Computed values

Formula, Space group, System, Theory, Remark, Result, expt.
cubic CaSrSn2O6, "Fm-3m, cubic", -, LDA, -, computed lowest direct bandgap 1.465 eV, -
tetragonal silver gallium sulfide, -, +1% isotropic strain within the (001) plane, LDA, -, computed lowest direct bandgap 0.822 eV, "unstrained AgGaS2 (I-42d): band gap 2.67 eV (powder, UV-visible diffuse reflectance)"
cubic SrCdDySbO6, "F-43m, cubic", -, r²SCAN, -, net magnetization 0.53 μB/atom, -
tetragonal ordered ZnS0.6Te0.4, "I4/mmm, tetragonal", -, LDA, -, density ρ 6.012 g/cm³; mean NN distance 2.442 angstrom; unit-cell parameter a 3.661 angstrom; lattice parameter c 27.95 angstrom; mean distance d_avg of the 6 nearest atoms from the Zn site 2.656 angstrom, -
rock-salt NbC, Fm-3m, on the lattice of NbN, r²SCAN, -, K_0 379 GPa, unstrained NbC (Fm-3m): bulk modulus 296 GPa
trigonal SnPt2S6, "P-31m, trigonal", +2% isotropic strain within the (0001) plane, PBE+D3(BJ), doubtful, ε_s 16.0, -
BiGaO3, R-3c, -, r2SCAN+D3(BJ), -, computed lowest direct bandgap 2.873 eV, -
tetragonal ordered Ga0.5Al0.5P, "P-4m2, tetragonal", -, PW91, -, E_form -0.55 eV atom⁻¹, -
chalcopyrite zinc silicon arsenide, -, -, LDA, -, directionally averaged hole effective mass (harmonic mean) 0.158 m0, -
trigonal ordered CdS0.75Se0.25, "P3m1, trigonal", -, PBEsol, -, effective mass of electrons 0.09 m0, -
tetragonal NaBiZr2O6, "P4mm, tetragonal", -, PBE, -, mean atomic volume 14.8 Å^3/atom, -
ZnSnO3, C2/m, -, rigid-ion Morse (force field), -, mean atomic volume 12.1 Å^3/atom, -